CrNi2P2O8 (space group P21/c) was studied in PBE+U, where its average volume per atom equals 11.6 Å³ per atom.
In the lab, SiC (R3m) shows a volume of 10.35 Å³/atom (diffraction). carborundum (space group Cm) was studied in PBEsol, where its average volume per atom equals 11.1 Å³ per atom.
Within PBEsol, manganese cobalt germanide (MnCoGe) (space group P6₃/mmc) (-1% (0001) biaxial strain) is found to have an average volume per atom of 11.6 Å³ per atom.
In the lab, BiNbO4 (P-1) shows a volume of 13.55 Å³/atom (diffraction). bismuth orthoniobate (space group Cmmm) was studied in MACE-MPA-0 (machine-learned potential), where its average volume per atom equals 14.7 Å³ per atom.
Rb4PtPdC4 (space group P-3m1) (-3% biaxial strain in the (0001) plane) was studied in PBEsol, where its average volume per atom equals 24.3 Å³ per atom.
sodium magnesium telluride (Na₂Mg₃Te₄) (space group P4̄3m) was studied in LDA, where its average volume per atom equals 32.0 Å³ per atom.
Ta2MoOs (space group Fm-3m) was studied in PBEsol, where its average volume per atom equals 16.0 Å³ per atom.
Within r2SCAN, intermetallic BaAl₄ (space group I4/mmm) is found to have an average volume per atom of 23.6 Å³ per atom.
Within r2SCAN, Cd₄Se₂STe (space group Pmm2) (+3% axial strain in the [100] direction) is found to have an average volume per atom of 29.6 Å³ per atom.
Within SevenNet-0 (machine-learned potential), intermetallic Co₂NiCu₂ (space group Immm) is found to have an average volume per atom of 11.2 Å³ per atom.
Sr3Ti2NbO9 (space group P4/mmm) was studied in SevenNet-l3i5 (machine-learned potential), where its average volume per atom equals 12.8 Å³ per atom.
Within PBEsol, ordered InP₀.₄As₀.₆ (space group R3m) is found to have an average volume per atom of 27.0 Å³ per atom.
Within MACE-MPA-0 (machine-learned potential), titanium tantalum silicide (TiTaSi₄) (space group Amm2) (-0.5% axial strain in the [010] direction) is found to have an average volume per atom of 14.4 Å³ per atom.
Within PBE, ordered Hf₀.₅Ti₀.₅O₂ (space group I4̄m2) (+1% axial strain in the [001] direction) is found to have an average volume per atom of 13.0 Å³ per atom.
Within PBEsol, intermetallic Y₅Ni₂Bi (space group I4/mcm) (+1.2% (001) biaxial strain) is found to have an average volume per atom of 24.3 Å³ per atom.
Experiment gives V3Ge (Pm-3n) a volume of 13.61 Å³/atom (diffraction). A15 V₃Ge was studied in PBE, where its average volume per atom equals 13.5 Å³ per atom.